Calculated properties

We ran GLLB-SC on Ba4AsSe2Cl (P2/m) and found that its harmonic average of the effective mass of holes over crystal directions is 0.582 m₀.
When triclinic TaAsP (P-1, no. 2) is calculated with HSE, the mean atomic volume is 16.8 Å³/atom.
When cubic ZrPdNiGa (F-43m, no. 216) is calculated with HSE, the E_f is -0.70 eV atom⁻¹.
We ran vdW-DF on trigonal HfV2S4Se2 (P-3m1, no. 164) and found that its mean atomic volume is 22.3 Å³/atom.
We ran optB88-vdW on Cs2Li3I5 (C2/m) (remark: doubtful: it includes the strain energy of another functional's geometry) and found that its E_f is -1.73 eV atom⁻¹.
We ran HSE on cubic Ba2TlTaO6 (Fm-3m, no. 225) (uniaxial strain ε = +1.6% along [001]) and found that its theoretical smallest valence-to-conduction band gap at the same k-point is 4.226 eV, its E_strained − E_unstrained is 1.899 meV/atom and its uniaxial stress (tension positive) is 2.513 GPa.
We ran HSEsol on rhombohedral K2LiP (R3m, no. 160) and found that its theoretical band-gap energy is 0.93 eV.
We ran HSE on rhombohedral ordered AlP0.25As0.25Sb0.5 (R3m, no. 160) (shear strain of +2.4% between the [1-100] and [11-20] directions) and found that its lowest optical phonon frequency at Γ (imaginary shown as negative) is 47.05 cm⁻¹.
We ran TASK on orthorhombic SrYAgTe3 (Cmcm, no. 63) and found that its electron band mass is 0.61 m₀.
When tetragonal Rb2AsCl5 (I4mm, no. 107) is calculated with TASK (remark: doubtful), the electron band mass is 1.18 m₀.
Measurements on CuBr (F-43m) at ambient pressure find a longitudinal speed of sound of 3.33 km/s (single crystal, low temperature, resonant Brillouin scattering) and a Debye temperature of 163 K (from elastic constants, from the elastic constants measured by Hanson et al.). We ran GGA-PBEsol on gamma-CuBr (F-43m) (at 1 GPa) and found that its Poisson's ratio (Voigt–Reuss–Hill average) is 0.406, its vL (polycrystal) is 3.707 km/s, its speed of sound (shear waves, polycrystal) is 1.478 km/s and its θD from the mean sound velocity is 179.4 K.
We ran r²SCAN on hexagonal Y3AgAl3Ge2 (P-62m, no. 189) and found that its phonon resistivity ρph perpendicular to c at room temperature is 48.73 μΩ·cm, its c-axis ρe-ph at room temperature is 75.57 μΩ·cm, its EPC constant λ is 0.520 and its 300 K electron mean free path is 4.559 nm.
We ran PBEsol+U on monoclinic MgZnHfO4 (Cm, no. 8) and found that its harmonic average of the effective mass of holes over crystal directions is 1.070 m₀.
When tetragonal SrPdSi3 (I4mm, no. 107) is calculated with mBEEF, the mean atomic volume is 18.4 Å³/atom.
When rhombohedral In2Ga3NAs4 (R3m, no. 160) (+1% (0001) biaxial strain) is calculated with HSE, the theoretical band-gap energy is 0.00 eV.
We ran GGA-PBEsol on tetragonal TiRu2RhAl2 (P4mm, no. 99) and found that its lowest optical phonon frequency at Γ (imaginary shown as negative) is 118.9 cm⁻¹, its phonon resistivity ρph perpendicular to c at room temperature is 9.076 μΩ·cm, its c-axis ρe-ph at room temperature is 7.020 μΩ·cm, its EPC constant λ is 0.164 and its 300 K electron mean free path is 18.05 nm.